WNbFe (space group Imma) by HSE06 hybrid DFT (remark: doubtful) → volume 15.5 A^3/atom
MgCd2HgSe4 (space group I-42m, no. 121) by GGA-PBEsol → volume 27.8 A^3/atom
C54 titanium disilicide by PET-OMat-S (machine-learned potential) → volume 14.1 A^3/atom; vs expt.: volume = 14.14 Å³/atom (diffraction)
CdZn2SeTe2 (space group P2), -1.2% uniaxial strain along [010] by GGA-PBEsol → volume 24.9 A^3/atom
HfMn3CuZn (space group R3m, no. 160) by HSE06 hybrid DFT → volume 13.0 A^3/atom
Mg5ZnO6 (space group P4/mmm, no. 123), at 6 GPa by PET-MAD-S 1.6 (machine-learned potential) → volume 9.0 A^3/atom
Ta3NbRe2 (space group P4/mmm, no. 123) by r2SCAN meta-GGA → volume 16.7 A^3/atom
W2IrNi (space group Pmm2) by r2SCAN meta-GGA → volume 14.1 A^3/atom
SiS2 (space group Cc) by optB88-vdW → volume 23.1 A^3/atom; vs expt.: SiS2 (I-42d): volume = 21.34 Å³/atom (diffraction)
Ba3As2P4N8O6 (space group P-1), +1.2% uniaxial strain along [001] by r²SCAN+SOC → volume 13.8 A^3/atom
Mg2PbSiP4 (space group I-4) by GGA-PBEsol → volume 23.4 A^3/atom
Ca2MgTe3 (space group Cc, no. 9) by MACE-MPA-0 (machine-learned potential) → volume 41.3 A^3/atom
ScAgGa (space group P-6m2), +1.5% uniaxial strain along [1-100] by r2SCAN meta-GGA → volume 18.5 A^3/atom
B2 CoGa (space group Pm-3m), +2% uniaxial strain along [001] by PET-OMAD-S (machine-learned potential) → volume 11.5 A^3/atom; vs expt.: unstrained CoGa (Pm-3m): volume = 11.92 Å³/atom (diffraction)
Cs2TlInBr4 (space group P2/m, no. 10) by r2SCAN meta-GGA → volume 42.5 A^3/atom
BaO3 (space group Aea2, no. 41), at 5 GPa by GGA-PBEsol → volume 15.1 A^3/atom
TaCo2As2 (space group P-3m1) by GGA-PBEsol → volume 14.5 A^3/atom
TiSn3Se8 (space group P2/m, no. 10) by HSE06+D3(BJ) → volume 23.7 A^3/atom
CuSiAsS (space group R3m) by DFT-LDA → volume 18.2 A^3/atom
Li2CaI4 (space group Cmmm, no. 65) by optB88-vdW → volume 32.6 A^3/atom
HfAuAgZn (space group F-43m) by r2SCAN meta-GGA → volume 17.3 A^3/atom
NiAlP (space group F-43m, no. 216) by HSE06 hybrid DFT → volume 13.3 A^3/atom
niobium monoxide (space group Pm-3m, no. 221), +1% uniaxial strain along [111] by DFT-LDA → volume 12.1 A^3/atom; vs expt.: unstrained NbO (Pm-3m): volume = 12.44 Å³/atom (diffraction)
Zn2GeSiN4 (space group I-42m) by HSE06 hybrid DFT → volume 10.7 A^3/atom